Computed values

* AlGa3PAs3 (Amm2), (001) in-plane biaxial strain of -0.75%: hybrid DFT (HSE06) calculated band gap 1.76 eV
* InGaSe2 (I4/mcm), on the lattice of InGaTe2: hybrid DFT (HSE06) calculated band gap 0.81 eV
* Ga2BP3 (P3m1), (0001) in-plane biaxial strain of -1.5%: DFT-PBEsol calculated band gap 0.56 eV
* Ag3LiY2Ba2 (I4mm): WC+SOC calculated band gap 0.00 eV
* GaCo4Y (F-43m), under uniaxial strain of -2% in the [001] direction: hybrid DFT (HSE06) calculated band gap 0.00 eV
* PdHf2Si2 (Immm): r2SCAN-L calculated band gap 0.00 eV
* Ag2InGaSe4 (I-4): hybrid DFT (HSE06) calculated band gap 1.18 eV; vs expt.: AgGa0.5In0.5Se2 (alloy, I-42d): band gap 1.4 eV (optical transmission edge)
* LiY2C3O9F (P-6m2): DFT (r2SCAN) calculated band gap 4.73 eV
* Ta2CdO6 (C2/m): MS-B86bl calculated band gap 4.03 eV
* Si2CN4 (Aea2), shear strain of +1.5% between the [001] and [100] directions: Hartree-Fock calculated band gap 12.86 eV
* ordered Ba0.5Sr1.5Zn (P4mm), under uniaxial strain of +2% in the [001] direction: AM05 calculated band gap 0.00 eV
* AuRhMg4 (P4/mmm): HSE12s calculated band gap 0.00 eV